[DD-PBE0] AsSe₂ (C2/m, #12): calculated bandgap = 0.87 eV
[DFT-PBEsol] CsTaO₃ (cesium tantalum oxide) (Cmmm, #65): lowest Γ-point phonon frequency excluding acoustic modes (imaginary reported as negative) = -154.0 1/cm, average high-frequency dielectric constant = 5.418, long-wavelength refractive index n∞ averaged over polarisation directions = 2.328
[DFT-PBEsol] Al₄PAs₃ (Pmm2, #25), -3% strain applied along the [001] axis (remark: without LO-TO splitting): maximum zone-center phonon frequency (no LO-TO splitting) = 418 1/cm
[rVV10] WOI4 (I4/m) (remark: without LO-TO splitting): maximum zone-center phonon frequency (no LO-TO splitting) = 477 1/cm
[DFT (LDA)] W₂Ag₂CuAl₃ intermetallic (P4mm, #99): volume per atom = 14.7 Å³ per atom
[r²SCAN+SOC] BaZrIr (P4/nmm): DOS near EF (about ±0.2 eV) = 0.921 states/eV per atom
[DFT-PBEsol] ScZn2Al (P4/mmm), on the lattice of ScZn2Ga: DOS near EF (about ±0.2 eV) = 0.619 states/eV per atom, average Fermi velocity = 5.324 10⁵ m/s, Drude ħω_p (rms average over x, y and z) = 6.069 eV, intraband plasma energy for polarisation parallel to the basal plane = 6.040 eV, free-carrier plasma energy in the c direction = 6.128 eV, direction-averaged ρλ = 8.814 10⁻¹⁶ Ω m²
[DFT-PBEsol] In₅P₃As₂ (Imm2, #44) (remark: without LO-TO splitting): maximum zone-center phonon frequency (no LO-TO splitting) = 327 1/cm
[PET-MAD-S 1.6 (machine-learned potential)] ZrNbSi (Ima2) (remark: without LO-TO splitting): maximum zone-center phonon frequency (no LO-TO splitting) = 359 1/cm
[DFT-r2SCAN] Ag₂HgSnSe₃S (Cm, #8): average distance from S to its 4 nearest neighbors = 2.524 angstrom, average distance from Se to its 4 nearest neighbors = 2.640 angstrom
[AM05] D019 Ti₃In: volume per atom = 17.5 Å³ per atom
[DFT-HSE06] δ′-NbN (P63/mmc), -0.5% biaxial strain in the (11-20) plane: calculated bandgap = 0.00 eV [experimental value: unstrained NbN (Fm-3m): band gap = 0 eV (a metal, no gap)]